First-principles data

When Y4NiCu3Si4 (Pm) is calculated with r²SCAN, the calculated energy band gap is 0.0 eV.

We ran HSE on γ-indium(II) selenide (R3m) and found that its calculated energy band gap is 1.1 eV. Experiment gives InSe (R3m) a band gap of 1.35 eV (layered bulk crystal, polytype not specified, optical transmission).

We ran HSE on α-silver vanadium trioxide (C2/c) and found that its calculated energy band gap is 3.1 eV.

When orthorhombic NaLiUO$_{4}$ (Pmc2$_{1}$) is calculated with HSE, the calculated energy band gap is 3.9 eV.

When rhombohedral Sc$_{2}$MoO$_{6}$ (R3) is calculated with r2SCAN+rVV10, the calculated energy band gap is 3.2 eV.

When matlockite-type calcium hydride chloride is calculated with GW (G0W0@r2SCAN), the calculated energy band gap is 6.5 eV.

We ran DD-RSH-CAM with spin-orbit coupling on ilmenite-type zinc metagermanate and found that its calculated energy band gap is 5.9 eV.

When rhombohedral RhSn$_{3}$PO$_{4}$ (R3) is calculated with r2SCAN+rVV10, the calculated energy band gap is 0.7 eV.

We ran r²SCAN on trigonal KNa$_{2}$Bi$_{3}$F$_{12}$ (P3) and found that its calculated energy band gap is 5.4 eV.

We ran r2SCAN+rVV10 on tetragonal LaNiZnGe$_{2}$ (I$\bar{4}$m2) and found that its calculated energy band gap is 0.0 eV.

When YMg2Cd (F-43m) is calculated with GGA-PBEsol, the calculated energy band gap is 0.0 eV.

We ran HSE on Cu3VO4 (I-42m) and found that its calculated energy band gap is 1.8 eV. Experiment gives Cu3VO4 (I-42m) an optical gap of 1.17 eV (roughly, at an unstated temperature, by diffuse reflectance, on a powder).

When Ga5Cr3O12 (I213) is calculated with r2SCAN+U, the calculated energy band gap is 2.4 eV.

When orthorhombic TiVSi$_{4}$ (F222) is calculated with r²SCAN, the calculated energy band gap is 0.0 eV.

When Sr2MgH6 (P-3m1) is calculated with HSE, the calculated energy band gap is 3.7 eV.

When rock-salt caesium fluoride (Fm$\bar{3}$m) is calculated with G0W0 with spin-orbit coupling, the calculated energy band gap is 9.1 eV. In experiments on CsF (Fm-3m), the band gap is 9.9 eV.